First-principles data

Task: estimate the DFT-LDA result for SnGe3 (P3m1).
Answer: mean density of states in a window of roughly ±0.2 eV centred on EF 0.085 states/eV per atom

Task: estimate the DFT (PBEsol) result for the (110) face of tin sulfide (SnS2) (I-42d, #122) (slab thickness = 12.2 Å).
Answer: surface energy σ 0.6 J/m2

Q: What does PBE+D3 give for a neutral Mg antisite on the Ga site in spinel MgGa2O4 (Fd-3m, #227) (28-atom host supercell, chemical potentials taken from the elemental phases) (remark: doubtful: it includes the strain energy of another functional's geometry)?
A: The formation enthalpy is 0.8 eV.

Task: estimate the DFT (PBE) result for neutral F at an interstitial site in hafnium niobium oxide (Hf3NbO8) (Pmm2, #25) (24-atom host supercell, chemical potentials taken from the elemental phases).
Answer: formation enthalpy -2.7 eV

Q: What does DFT-LDA give for a (110) film of InTe (about 13 Å thick, with Hg for the outermost In)?
A: The mean density of states in a window of roughly ±0.2 eV centred on EF is 0.306 states/eV per atom.

Experiment gives WS2 (R3m) an electron affinity of 3.62 eV (film, 1 layer, inverse photoemission with UPS).
Task: estimate the rev-vdW-DF2 result for a two-dimensional structure of tungsten sulfide (WS2) (P63/mmc, #194) (2-layer).
Answer: conduction band minimum below the vacuum level 4.2 eV

Task: estimate the DFT (PBEsol) result for the (010) surface of Ni2SiGe (Pmc21) (5.7 Å film).
Answer: surface energy σ 2.2 J/m2

Q: What does DFT-LDA give for MoVS3Se (P3m1, #156)?
A: The mean density of states in a window of roughly ±0.4 eV centred on EF is 0.398 states/eV per atom, the spin polarization near EF is -9.42 % and the largest local spin magnetic moment μ_spin is 0.375 μB.

Q: What does WC give for Cd substituting for Ag (site 2 of 2) in epsilon-Ag3Sn (Pmmn) (1 in 24) (remark: doubtful: it includes the strain energy of another functional's geometry)?
A: The substitution energy is 0.1 eV.

Q: What does DFT-LDA give for the (11-20) surface of LaYO3 (P-3m1) (7.5 Å film)?
A: The conduction band minimum below the vacuum level is 1.6 eV.

Task: estimate the DFT (PBE) result for a neutral C interstitial in 3C-SiC (F-43m) (54-atom cell, C-rich) (remark: doubtful: it includes the strain energy of another functional's geometry).
Answer: formation enthalpy 7.7 eV

Task: estimate the DFT (r2SCAN) result for the (100) surface of Pt2GeSi (Pmma) (7.3 Å film).
Answer: vacuum work function 5.0 eV